Computed values

* CrFeCoGa (F-43m, #216): HISS net magnetization 1.45 μB/atom; vs measured: saturation moment per atom = 0.5175 μB (cubic quaternary Heusler, LiMgPdSn type, 8 K, magnetisation isotherm)
* ZrP2O7 (Pnnm, #58), Si-on-P substitution, on 1 of 8 sublattice sites: MACE-MPA-0 (machine-learned potential) substitutional energy -0.17 eV
* CoCNO2H5Cl2 (C2/c, #15), neutral missing H atom (site 2 of 3), 48-atom simulation cell: rVV10 (remark: doubtful: the cell isn't fully relaxed) computed largest spacing between adjacent energy levels near the Fermi level 0.887 eV, computed E_LUMO − E_HOMO 0.000 eV
* Na3GaF6 (R-3, #148), Zn-on-Ga substitution, on 1 of 4 sublattice sites: BEEF-vdW M_tot per cell 1 μ_B, largest single-site spin moment (m_max) 0.241 μ_B
* scheelite-type YVO4 (I4_1/a, #88), La-on-vanadium substitution, on 1 of 4 sublattice sites: BEEF-vdW M_tot per cell 2 μ_B, largest single-site spin moment (m_max) 0.458 μ_B
* Ba2RhPdGa (P4/nmm): HSEsol D(E) averaged from about 0.4 eV below to about 0.4 eV above E_F 0.359 states/eV per atom
* BaOsFeO6 (P312, #149): DFT-r2SCAN (remark: doubtful: the run may have ended in a false, metastable or unconverged electronic or spin state) largest single-site spin moment (m_max) 1.601 μ_B
* Ca4MgSn3 (C2/c), neutral N interstitial, 32-atom cell: DFT-PBEsol maximum atomic displacement in the host lattice 0.127 angstrom
* Mg2Si (P-62m), (10-10) surface, 18.2 Å film: mTASK D(E) averaged from about 0.2 eV below to about 0.2 eV above E_F 0.124 states/eV per atom
* Zr3Mn3Ge2Si (P-62m, #189), (10-10) surface, 17.0 Å thick film: DFT-PBEsol mean NN distance 2.541 angstrom, separation of the film's two opposite outermost atomic planes 15.69 angstrom, minimum interatomic distance 2.381 angstrom
* Mg2Pd10AlGa3 (Amm2, #38): SG4 D(E) averaged from about 0.4 eV below to about 0.4 eV above E_F 0.355 states/eV per atom, ΔH_mix relative to MgPd5Al2 (I4/mmm) and MgPd5Ga2 (I4/mmm) -0.651 meV/atom
* Sr3Mg3In8 (Immm), Y substituting for Sr (17-fold site), 11.1% Y: r²SCAN+SOC D(E) averaged from about 0.4 eV below to about 0.4 eV above E_F 0.345 states/eV per atom